Simulation summary

Calculations on the (11-20) surface of CdZnS2 (space group R3m) (9.9 Å film) with r²SCAN yield an ionization potential of 6.2 eV.

Calculations on Bi replacing Sn in TiSnSe4 (space group No. 10) (1 out of 4) with PET-OMat-S (machine-learned potential) (remark: doubtful: it includes the strain energy of another functional's geometry) yield a substitution energy of 0.4 eV.

With r²SCAN, we obtain for Pt2Sn3 (0001) (space group No. 194) (13.0 Å thick film) a work function of 4.0 eV.

Calculations on Nb4C2PS (space group No. 187) with GGA-PBE yield a compression modulus of 207 GPa.

Calculations on a neutral Hf-on-Zr antisite in Hf3Zr2N5 (space group R-3m) (30-atom cell, from the pure elements) with GGA-PBEsol yield a defect formation energy of 0.1 eV.

Calculations on a neutral Zn-on-Cd antisite defect (site 2 of 3) in ordered Cd0.5Zn0.5Se0.5Te0.5 (space group No. 8) (24-atom simulation cell) with GGA-PBEsol yield a calculated E_LUMO − E_HOMO of 0.128 eV.

Calculations on the neutral Au vacancy in MoSi2-type AlAu2 (27-atom simulation cell) with GGA-PBE yield a mean radial displacement of the defect's first coordination shell (positive outward) of -0.058 Å and a maximum atomic displacement in the host lattice of 0.229 Å.

With GGA-PBE, we obtain for scheelite ZrGeO4 an atomic volume of 11 A^3/atom. Experiment gives it a volume of 10.41 Å³/atom (diffraction).